Computed values

Crystal & Symmetry & Case & Functional & Remark & Highest optical phonon frequency at Γ [cm^-1] & measured \\
\hline
BeMgCd$_{2}$Te$_{4}$ & P$\bar{4}$2m & - & PBEsol & without LO-TO splitting & 410 & - \\
ordered Cu$_{2}$MgSi$_{0.5}$Ge$_{0.5}$S$_{4}$ & Pm & - & SevenNet-l3i5 (machine-learned potential) & without LO-TO splitting & 482 & - \\
HfSnO$_{4}$ & I$\bar{4}$m2 & - & PBEsol & without LO-TO splitting & 703 & - \\
TaAs & I41md & +4.5% shear strain between [001] and [110] & r²SCAN & without LO-TO splitting & 262 & unstrained TaAs (non-centrosymmetric body-centred tetragonal, I41md): highest zone-centre phonon = 260.9 cm⁻¹ (single crystal, 300 K, polarized Raman scattering) \\